## Sm2Ti2O5S2 (I4/mmm), on the r2SCAN structure
r2SCAN0 results
remark: 4f levels left out
theoretical band gap: 2.92 eV
expt.: band gap = 2.0 eV (approximate value)

## galenobismutite (PbBi₂S₄)
r2SCANh results
remark: it relaxed far from the starting structure
theoretical band gap: 1.65 eV

## rock-salt NaF (Fm-3m), on the r2SCAN structure
G₀W₀@r2SCAN results
theoretical band gap: 11.80 eV
expt.: band gap = 11.6 eV (NaCl structure)

## ZnB₁₂O₁₄(OH)₁₀ (P2₁/c, No. 14)
vdW-DF-cx results
theoretical band gap: 5.93 eV

## rock-salt uranium monoxide, r2SCAN+U relaxed structure
TASK results
theoretical band gap: 0.00 eV

## K₃SmGa₃B₁₂S₁₂I (P6₃22, No. 182), geometry: r2SCAN
PBE0 results
remark: 4f levels left out
theoretical band gap: 4.17 eV
expt.: optical gap = 2.35 eV (diffuse reflectance)

## CuInTe2 (I-42d)
HSE06+D3 results
theoretical band gap: 1.21 eV
expt.: band gap = 0.95 eV

## Gd₂CuO₄ (gadolinium cuprate) (I4/mmm, No. 139)
DFT (PBE) results
theoretical band gap: 0.00 eV
expt.: optical gap = 1.36 eV

## GdFe₃(BO₃)₄ (gadolinium iron borate) (R32, No. 155)
vdW-DF-cx results
theoretical band gap: 1.01 eV

## chalcopyrite cadmium tin phosphide, geometry from r2SCAN plus rVV10 nonlocal correlation
evGW0 results
theoretical band gap: 1.23 eV
expt.: band gap = 1.17 eV

## K3Ta2AsS11 (Cc), on the r2SCAN structure
HSE06 hybrid DFT results
theoretical band gap: 2.78 eV
expt.: optical gap = 2.21 eV (powder, electronic absorption spectroscopy)

## orthorhombic barium orthosilicate (Pnma, No. 62)
DFT (PBE) results
theoretical band gap: 4.76 eV

## delta-yttrium sulfide
r2SCAN meta-GGA results
theoretical band gap: 1.89 eV
expt.: band gap = 2.58 eV (monoclinic)

## SrCd₂Sb₂ (P-3m1, No. 164)
HSE06 hybrid DFT results
theoretical band gap: 0.59 eV

## klockmannite copper(II) selenide
r2SCAN-L results
theoretical band gap: 0.00 eV

## OsGe₂ (osmium digermanide) (C2/m, No. 12)
RPBE results
theoretical band gap: 0.00 eV